| crystal | space group | case | theory | remark | result | observed |
|---|---|---|---|---|---|---|
| ferroelectric lithium metatantalate | R3c | boron at the lithium position, 1/8 substitution | DFT-LDA | - | computed widest DOS gap near the Fermi level E_F 3.435 eV; computed E_LUMO − E_HOMO 0.000 eV | undoped LiTaO3 (R3c): band gap = 4.7 eV |
| LuPO4 | P4/nbm | - | MACE-MPA-0 (machine-learned potential) | - | cell volume per atom 11 Å^3/atom | LuPO4 (I41/amd): volume = 11.40 Å³/atom (diffraction) |
| MgMnPd14 | P4/mmm | neutral Mn-on-Pd antisite (site 1 of 5), 32-atom cell | r2SCAN+rVV10 | - | density of electronic states g(E) within roughly 0.4 eV on either side of the Fermi level 0.912 states/eV per atom; spin polarisation near the Fermi level -14.13 %; net spin magnetization integrated over the cell 18.34 μB; largest atomic spin magnetic moment 4.286 μB | - |
| KAgCl3 | C2/c | - | SevenNet-l3i5 (machine-learned potential) | doubtful: it relaxed to a cell whose proportions differ from the given one's by over 8% | ΔE_f -1.1 eV per atom | - |
| (110) CoRuY₂ surface | Fm3̄m | 7.1 Å thick layer | HSE06 hybrid DFT | - | computed E_g 0.0 eV | - |
| CuNiRu | P3m1 | iridium at the ruthenium position, 1/9 substitution | r2SCAN-L | - | density of electronic states g(E) within roughly 0.4 eV on either side of the Fermi level 1.198 states/eV per atom | - |
| Al₅RuCuCo₂Pt | Cm | - | DFT (PBEsol) | - | cell volume per atom 14 Å^3/atom | - |
| Ruddlesden–Popper Ti₂Sr₃O₇ | I4/mmm | cadmium at the titanium position, 1/8 substitution | HSE06 hybrid DFT | doubtful | computed widest DOS gap near the Fermi level E_F 2.323 eV; net spin magnetization integrated over the cell 0.500 μB; largest atomic spin magnetic moment 0.522 μB | undoped Ti2Sr3O7 (I4/mmm): optical gap = 3.22 eV (taken as an indirect gap, at an unstated temperature, by photocurrent spectroscopy) |
| Ba₃STeSe | P2/m | - | SevenNet-0 (machine-learned potential) | - | ΔE_f -2.0 eV per atom | - |
| InAg₂CuP₂O₈ | C2/m | - | GAM | - | computed E_g 1.2 eV | - |
| InV₅BC | Imm2 | - | r2SCAN+D3(BJ) | - | density of electronic states g(E) within roughly 0.4 eV on either side of the Fermi level 0.534 states/eV per atom; ΔE_mix vs. Immm V₅InC₂ and Immm V₅InB₂ -7.792 meV/atom | - |
| Pt₉Ti₂Ge | P4/mmm | neutral missing platinum atom (site 1 of 4), 24-atom cell, chemical potentials of the pure elements | rev-vdW-DF2 | doubtful: it includes the strain energy of another functional's geometry | formation enthalpy 0.7 eV | - |
| Y₂C₃N₆ | C2/m | germanium at the nitrogen position (site 3 of 3), 1/18 substitution | SOGGA | - | net spin magnetization integrated over the cell 1 μB; largest atomic spin magnetic moment 0.224 μB | - |
| Ba₄N₂HI | R3̄m | chlorine at the iodine position, 1/4 substitution | DD-r2SCANH | - | computed widest DOS gap near the Fermi level E_F 2.374 eV; computed E_LUMO − E_HOMO 2.374 eV | - |
| HgZnSeTe | Pm | neutral Te vacancy (next to 3 Hg and 1 Zn), 24-atom cell, from the pure elements | r2SCAN+D3(BJ) | doubtful: it includes the strain energy of another functional's geometry | formation enthalpy 1.6 eV | - |
| stannite-type HgCu₂GeS₄ | - | niobium at the mercury position, 1/5 substitution | vdW-DF-C09 | doubtful: the moment doesn't fit the electron count, so bands are partly filled on this k-mesh | net spin magnetization integrated over the cell 0.745 μB; largest atomic spin magnetic moment 0.563 μB | - |
| (111) L12 Ni₃Pt surface | - | 4.2 Å thick layer | DFT (PBEsol) | doubtful | magnetocrystalline anisotropy energy E_MCA (positive favors an easy axis) -0.310 meV/atom; MCA energy per film area (positive: easy axis, negative: easy plane) -1.772 mJ/m² | - |
| (100) Mn₂ZrB₂ surface | I4/mmm | 11.8 Å thick layer | r2SCAN meta-GGA | - | surface energy per unit area 2.4 J/m2 | - |
| Sc₃Ba₄O₁₀ | I4/mmm | neutral missing oxygen atom (site 2 of 4), 34-atom cell, chemical potentials of the pure elements | SevenNet-l3i5 (machine-learned potential) | - | formation enthalpy -0.1 eV | - |
| Sr3RhIn3Sn2 | P31m | neutral Sn vacancy, 27-atom cell, from the pure elements | SevenNet-l3i5 (machine-learned potential) | - | formation enthalpy 0.6 eV | - |
| Ag2Al | C2/c | (001) surface, 11.5 Å film | DFT (PBEsol) | - | surface energy per unit area 1.0 J/m2 | - |
| Ti5Se4 | I4/m | (101) surface, 6.5 Å film | DFT (PBEsol) | - | workfunction 3.6 eV | - |
| SrPd2P4 | I4/mmm | - | DFT (PBEsol) | - | ΔE_f -0.7 eV per atom | - |
| Sb4SeTe5 | Imm2 | neutral Sb vacancy (site 2 of 4), 30-atom cell, from the pure elements | SevenNet-l3i5 (machine-learned potential) | - | formation enthalpy -0.7 eV | - |